Computed values

When Heusler Co$_2$TiGa is calculated with r2SCAN meta-GGA, the E$_{form}$ is -0.5 eV atom⁻¹. Experimentally, it has a formation enthalpy of -217 kJ/mol (give or take 0.027, at 298 K, by direct synthesis calorimetry).

When CaPbCdBr6 in P-31c is calculated with r2SCAN+rVV10, the E$_{form}$ is -1.4 eV atom⁻¹.

We ran r2SCAN meta-GGA on Sr$_3$In$_{11}$ in Immm, No. 71 and found that its E$_{form}$ is -0.4 eV atom⁻¹.

We ran r2SCAN meta-GGA on K$_3$(AsF$_6$)Cl$_2$ in C2/m, No. 12 and found that its E$_{form}$ is -2.5 eV atom⁻¹.

We ran r2SCAN meta-GGA on Mo4Cr5 in I4/mmm and found that its E$_{form}$ is 0.1 eV atom⁻¹.

We ran r2SCAN meta-GGA on WMo$_3$ in P4/mmm, No. 123 and found that its E$_{form}$ is 0.0 eV atom⁻¹.

When BiFeO$_4$ in I4$_1$/a, No. 88 is calculated with r2SCAN+U, the E$_{form}$ is -1.2 eV atom⁻¹.

When Fe$_2$Rh$_4$InAl in P4/mmm, No. 123 is calculated with r2SCAN meta-GGA, the E$_{form}$ is -0.5 eV atom⁻¹.